SevenNet-0 (machine-learned potential) gives WHfSi2 in Pmc21 an enthalpy of formation of -0.5 eV per atom.

PBEsol predicts that Mg3SeTe2 in P-3m1, No. 164 has an enthalpy of formation of -0.9 eV per atom.

PET-OMat-S (machine-learned potential) gives ordered Ga0.5Al0.5N in P3m1, No. 156 (uniaxially strained by -1.5% along [0001]) (remark: without LO-TO splitting) a highest-frequency Γ mode without LO–TO splitting of 702 cm⁻¹.

HSE06@PBE predicts that InS in P63/mmc, No. 194 has a computed bandgap energy of 1.5 eV. Experiment gives InS (orthorhombic, Pnnm) a band gap of 1.9 eV.

PBEsol gives CsCuO2 in Cmcm, No. 63 (ε_biax = -1.5% in the (001) plane) an atomic volume of 21 A^3/atom. Measurements on unstrained CsCuO2 (Cmcm) find a volume of 21.59 Å³/atom (diffraction).

LDA predicts that Ti in Fm-3m has a density of electronic states g(E) within roughly 0.2 eV on either side of the Fermi level of 1.749 states/eV per atom and an average Fermi velocity of 3.416 10⁵ m/s.

PBEsol+D3(BJ) predicts that AuAgZn6 in R-3m, No. 166 has a density of electronic states g(E) within roughly 0.2 eV on either side of the Fermi level of 0.219 states/eV per atom.

r2SCAN gives HfTiO4 in P-4m2 (at 3 GPa) a volumetric change of -1.549 %.